First-principles data

Formula  Symmetry  System  lab value  Method  Remark  Result
intermetallic FeCoNi2  #216  -  -  GGA-PBEsol  -  lattice parameter along the a axis 5.550 Å; mass per unit volume 9.019 g/cc; average nearest-neighbor distance 2.403 Å
YNi2B2C  I4/mmm  at 10 GPa  YNi2B2C (body-centered tetragonal, I4/mmm) at ambient pressure: a = 3.53, c = 10.57 Å (single crystal, x-ray diffraction)  GGA-PBE  -  lattice parameter along the a axis 3.484 Å; c-axis length 10.25 Å; mass per unit volume 6.406 g/cc; average nearest-neighbor distance 1.834 Å; minimum distance from C to its nearest neighbors 1.478 Å; distance from C to its farthest first-shell neighbor 1.478 Å
NaMg4VO7 (sodium magnesium vanadium oxide)  #186  -  -  PBE+U  -  net magnetization 0.00 Bohr magnetons per atom
Ga4AlAs5 (gallium aluminum arsenide)  #119  -  -  GFN1-xTB (tight binding)  -  lowest Γ-point phonon frequency excluding acoustic modes (imaginary reported as negative) 49.17 1/cm
Mg2Hg2SSeTe2  #99  -  -  rev-vdW-DF2  -  density of states within about 0.2 eV of the Fermi energy 0.260 states/eV per atom
potassium tetraoxoruthenate(VII) (KRuO4)  #88  -  volume 17.03 Å³/atom (diffraction)  AM05  -  V/N 17.6 A^3/atom
titanium(IV) oxide(B)  #12  biaxially strained by -1.5% in the (001) plane  TiO2 (C2/m): a = 12.197, b = 3.754, c = 6.535 Å (on the paper's own axes); unstrained TiO2 (TiO2(B), monoclinic, C2/m): density 3.73 g/cm³  LDA  -  lattice parameter along the a axis 11.89 Å; b 3.649 Å; c-axis length 6.546 Å; mass per unit volume 3.898 g/cc; average nearest-neighbor distance 1.828 Å; minimum distance from Ti to its nearest neighbors 1.758 Å
NbMoGe2Si2  #6  biaxially strained by +0.75% in the (001) plane  -  GGA-PBE  -  density of states within about 0.4 eV of the Fermi energy 0.350 states/eV per atom; strain energy per atom 1.803 meV per atom; mean in-plane stress (negative in compression) 2.419 GPa
KCu2TaSe4 (potassium copper tantalum selenide)  #40  biaxially strained by +1% in the (010) plane  -  GGA-PBEsol  doubtful  mean in-plane stress (negative in compression) 0.530 GPa
BiNbSb2O10  #6  -  -  r²SCAN  doubtful: it includes the strain energy of another functional's geometry  enthalpy of formation -1.53 eV/atom
LuGaO3 (lutetium gallium oxide)  #8  -  -  PBE+D4  doubtful  reciprocal of the direction-averaged inverse hole effective mass 6.686 m0
HfTiNb2O8 (hafnium titanium niobium oxide)  #21  -  -  MACE-MPA-0 (machine-learned potential)  -  lowest Γ-point phonon frequency excluding acoustic modes (imaginary reported as negative) 59.90 1/cm
Rb2VWO6 (rubidium vanadium tungsten oxide)  #123  -  -  PBE+U  -  largest on-site spin moment 1.330 μB
GeTi2O6  #5  -  -  MACE-MPA-0+D3(BJ) (machine-learned potential)  -  lowest Γ-point phonon frequency excluding acoustic modes (imaginary reported as negative) 91.78 1/cm
MgZnO2 (magnesium zinc oxide)  #8  44% unlike-species pairs, Cm ordering  -  MACE-MPA-0 (machine-learned potential)  -  V/N 12.3 A^3/atom
ZrSSe  P3m1  -  -  rev-vdW-DF2  -  Hill shear modulus 24.58 GPa; Young's modulus (Voigt–Reuss–Hill average) 59.81 GPa; single-crystal elastic constant C11 120.8 GPa; single-crystal elastic constant C12 24.95 GPa; single-crystal elastic constant C13 8.72 GPa